First-principles data

crystal  space group  system  method  result  experiment
Y3Pd2Al7  No. 166  +2% strain along [0001], no Poisson relaxation  rMS-RPBEl  density of electronic states g(E) within roughly 0.4 eV on either side of the Fermi level 0.467 states/eV per atom; elastic strain energy 4.135 meV per atom; σ (uniaxial, tension positive) 3.543 GPa  -
Sr2AgCuS2F2  P-4m2  -  DFT (PBEsol)  minimum optical phonon frequency ω_min at the Γ point (imaginary modes negative) -52.82 cm⁻¹; onset of the high-absorption region (α ≥ 10/μm) 2.885 eV; power reflection coefficient at 589 nm 20.30 %; optical constant n at 589 nm 2.623; absorption index k at 589 nm 0.195; optical constant n at 193 nm 1.927  -
SiO2  No. 4  [100]–[010] shear strain: +3%  MS0  calculated Eg 6.24 eV  unstrained SiO2 (amorphous, fused silica): band gap = 9.0 eV (298 K)
InBiS2  No. 166  -  MACE-MPA-0 (machine-learned potential)  volume 26.0 Å³ per atom  -
CrSeBr  No. 12  at the lattice parameters of CrTeBr  r²SCAN+rVV10  magnetization M 1.00 μB/atom  -
CeNF  No. 166  [1-100]–[0001] shear strain: +1.8%  DFT (PBEsol)  calculated direct gap Eg,dir 0.994 eV  -
Cs2CeI6  No. 164  -  DFT (PBEsol)  density 4.837 g/cm³; ⟨dNN⟩ 3.223 angstrom; a-axis lattice constant 8.248 angstrom; cell length c 6.803 angstrom; mean distance between the cerium site and the 6 closest atoms 2.987 angstrom  -
hexagonal MoTe2  -  [1-100]–[0001] shear strain: +4.5%  r²SCAN+rVV10  calculated Eg 0.86 eV  unstrained MoTe2 (2H hexagonal, P63/mmc): band gap = 0.83 eV